First-principles data

L12 Pd<sub>3</sub>Sn, Ta-on-Pd substitution (TaPd), 1 out of 24; GAM (remark: doubtful); energy of substitution: 1.59 eV
BaCaSb(001) surface (P4/nmm), film 17.6 angstroms in thickness; optB86b-vdW; density of states within about 0.2 eV of the Fermi energy: 1.708 states/eV per atom
In<sub>2</sub>AlAs<sub>3</sub>(100) surface (C2), film 12.6 angstroms in thickness; SOGGA; VBM depth below vacuum: 4.98 eV
TiNbN<sub>2</sub> (P2/m), neutral vacancy on the Ti sublattice (VTi) (site 1 of 2), 24-site supercell; OFR2; density of states within about 0.4 eV of the Fermi energy: 0.417 states/eV per atom
orthorhombic SiS2 (Ibam); r2SCAN+D3(BJ); lattice parameter a: 5.502 angstrom; lattice parameter b: 9.593 angstrom; unit cell dimension c: 5.517 angstrom [experiment: a = 5.564 Å (structure determination, on the paper's own axes)]
Ti<sub>2</sub>TaNbRu<sub>2</sub>Al<sub>10</sub> (I4/mmm); HSE; density of states within about 0.4 eV of the Fermi energy: 0.492 states/eV per atom; max. Γ phonon freq. (computed cell): 383.4 cm^-1; ΔH<sub>mix</sub> relative to TiTaRuAl<sub>5</sub> (P4/mmm) and TiNbRuAl<sub>5</sub> (P4/mmm): -0.297 meV atom⁻¹
Ba<sub>6</sub>ZrO<sub>8</sub> (Fm-3m); HSE; calculated energy gap: 4.03 eV
La2PtSi (P21/m); vdW-DF3-opt1; density of states within about 0.4 eV of the Fermi energy: 0.854 states/eV per atom
HfTi4N4 (I4/m); r²SCAN; lattice parameter a: 6.835 angstrom; unit cell dimension c: 4.220 angstrom
Sr<sub>5</sub>AgZn<sub>4</sub>(110) surface (P4/mmm), film 8.1 angstroms in thickness; r²SCAN; average nearest-neighbor distance ⟨d<sub>NN</sub>⟩: 3.273 angstrom; vertical distance between the film's topmost and bottommost nuclei: 5.510 angstrom; minimum nearest-neighbour distance: 3.172 angstrom
hexagonal perovskite RbCoCl3 (P63/mmc), (11-20) surface, 6.9 Å film; r2SCAN+rVV10 (remark: doubtful: the run may have ended in a false, metastable or unconverged electronic or spin state); VBM depth below vacuum: 5.73 eV
Li<sub>2</sub>MgCoF<sub>6</sub> (R3); CAM-B3LYP; bulk modulus B<sub>0</sub>: 82 GPa
Cs<sub>2</sub>MoF<sub>6</sub> (P-3m1), Rb-on-Cs substitution (RbCs), 1 out of 6; GGA-PBEsol; energy of substitution: 0.14 eV
B<sub>4</sub>PAsBiSb (Pm); HSE; volume: 15.7 Å³ per atom
Ba<sub>2</sub>Pt<sub>5</sub>Ga<sub>4</sub> (Fmmm), Si-on-Ga substitution (SiGa), 1 out of 12; GGA-PBEsol; density of states within about 0.4 eV of the Fermi energy: 0.383 states/eV per atom
RbNaPb2Sb2 (Cm); r²SCAN; volume: 36.8 Å³ per atom
Nb4GaC2 (R-3m); TM; density of states within about 0.4 eV of the Fermi energy: 0.447 states/eV per atom
Mg3Zr (P4/mmm), neutral H interstitial, 32-atom cell; r²SCAN; density of states within about 0.4 eV of the Fermi energy: 0.509 states/eV per atom
HfZrTi<sub>2</sub>S<sub>8</sub>, 2D slab; optB88-vdW; electron affinity: 5.84 eV
MgTi<sub>2</sub>Mo(110) surface (P4/mmm), film 6.8 angstroms in thickness; WC (remark: doubtful: it includes the strain energy of another functional's geometry); surface energy: 2.00 J m⁻²
Ca<sub>2</sub>PtRhSi<sub>2</sub> (P2<sub>1</sub>/m); DFT-LDA (remark: doubtful: it includes the strain energy of another functional's geometry); E<sub>form</sub>: -0.89 eV per atom
In<sub>4</sub>Al<sub>3</sub>P<sub>6</sub>As (R3m), neutral vacancy on the In sublattice (VIn) (site 2 of 4), 42-site supercell; r2SCAN+D3(BJ)-ATM (remark: doubtful); calculated max. energy gap near E<sub>F</sub>: 1.104 eV
RbLiRuF6 (P312); GGA-PBEsol; E<sub>form</sub>: -2.31 eV per atom
rock-salt NbC (Fm-3m), Ru-on-Nb substitution (RuNb), 1 out of 16; r²SCAN; density of states within about 0.4 eV of the Fermi energy: 0.397 states/eV per atom